DFT results

At the r2SCAN+rVV10 level, downeyite (SeO₂) (300 K) shows a median heat-carrier speed in the most thermally conductive direction of 2.6 km s⁻¹ and a median τ of heat-carrying phonons along the κ_max direction of 1.7 ps.
At the r2SCAN meta-GGA level, cotunnite-type SrH2 (Pnma) shows an electronic dielectric constant of 3.78, an ionic dielectric constant of 6.20, a refractive index of 1.94, an optical anisotropy Δn of 0.038, a below-gap reflectance of 0.103 and a high-frequency polarizability α∞ of 5.11 Å³ per formula unit.
At the r2SCAN and r2SCAN+rVV10 level, Ca₂AsI (R3̄m, No. 166) shows a static k value of 11.2.
At the r2SCAN+rVV10 level, half-Heusler CePdBi (300 K) shows a size of cubic forces relative to harmonic forces in per cent for classical thermal motion of 17, a percentage contribution of four-phonon processes to the scattering of heat-carrying phonons of 12 and a percent of lattice heat conduction due to interband phonon tunneling of 1.
At the r2SCAN+rVV10 level, YInSeS (R3m, No. 160) shows a highest lattice vibrational frequency of 291 cm-1, a highest zone-center longitudinal optical phonon frequency of 291 cm-1, a first moment of the normalized phonon density of states of 132 cm-1, a TD derived from the average phonon frequency of 254 K, a largest phonon band gap of 29 cm-1 and a vibrational energy at 0 K of 24.6 meV per atom.
According to r2SCAN+U+rVV10, CsTiI3 (C2/c) has a mean onsite force constant of the cesium atoms of 13 N/m, a mean onsite force constant of the titanium atoms of 88 N/m and a mean onsite force constant of the iodine atoms of 49 N/m.
At the r2SCAN meta-GGA level, 2H-SiC shows an electronic dielectric constant of 6.59, an ionic dielectric constant of 3.41, a refractive index of 2.57, an optical anisotropy Δn of 0.066, a below-gap reflectance of 0.193 and a high-frequency polarizability α∞ of 3.21 Å³ per formula unit. Measurements on it find an electronic permittivity of 6.84 (along c, long-wavelength limit of Cauchy fit to measured indices) and a refractive index of 2.6686 (2H, at 500 nm). Measurements on SiC (α (4H or 6H)) find a size of the birefringence of 0.043 (single crystal, at 589 nm).
According to HSE06 with spin–orbit coupling, Mg₂ScNbN₄ (P2/m, No. 10) has a Seebeck coefficient along the maximum-conductivity direction at zero doping and T = 600 K of -382 μV K⁻¹, a Seebeck coefficient along the maximum-conductivity direction at zero doping and T = 900 K of -324 μV K⁻¹, an undoped Seebeck coefficient along the second-best conducting direction at 600 K of -458 μV K⁻¹, an undoped Seebeck coefficient along the second-best conducting direction at 900 K of -310 μV K⁻¹, an undoped Seebeck coefficient along the third-best conducting direction at 600 K of 332 μV K⁻¹ and an undoped Seebeck coefficient along the third-best conducting direction at 900 K of 362 μV K⁻¹.
According to r2SCAN meta-GGA, FeP₄ (C222₁, No. 20) (600 K) has a lattice thermal conductivity along the a axis of 18 W/m-K, a κ_lat (b axis) of 16 W/m-K and a phonon thermal conductivity parallel to c of 14 W/m-K.
According to r2SCAN with spin–orbit coupling, BaMg₄Ge₃ (P4/mmm, No. 123) (remark: The undoped crystal's own electrons and holes change the coefficient by 10 μV/K or more up to 10²⁰ per cm³ at 300 K, up to 10²¹ at 600 K and up to 10²¹ at 900 K, and the second set's often at heavier doping and lower temperature too. Those values hang on the overlap, and on giving electrons and holes the same relaxation time. r2SCAN can close a real gap. HSE06 gives these bands no gap) has an intrinsic electrical conductivity in the a direction divided by the relaxation time at 300 K of 24 ×10¹⁸ per Ω m s, an intrinsic electrical conductivity in the a direction divided by the relaxation time at 600 K of 30 ×10¹⁸ per Ω m s, an intrinsic electrical conductivity in the a direction divided by the relaxation time at 900 K of 38 ×10¹⁸ per Ω m s, an undoped electrical conductivity over relaxation time along the c axis at 300 K of 22 ×10¹⁸ per Ω m s, an undoped electrical conductivity over relaxation time along the c axis at 600 K of 24 ×10¹⁸ per Ω m s and an undoped electrical conductivity over relaxation time along the c axis at 900 K of 28 ×10¹⁸ per Ω m s.
According to HSE06 with spin–orbit coupling, mobile electrons in spinel Y₂MgS₄ (Fd3̄m, No. 227) has a S at carrier concentration 1e+18 cm⁻³ and T = 300 K of -384 μV K⁻¹, a S at carrier concentration 1e+19 cm⁻³ and T = 300 K of -196 μV K⁻¹ and a S at carrier concentration 1e+20 cm⁻³ and T = 300 K of -61 μV K⁻¹.
At the r2SCAN meta-GGA level, La₃TaO₇ (Cmmm, No. 65) shows a calculated electronic band gap of 4.09 eV. In experiments on La3TaO7 (orthorhombic weberite, Cmcm), the band gap is 4.6 eV.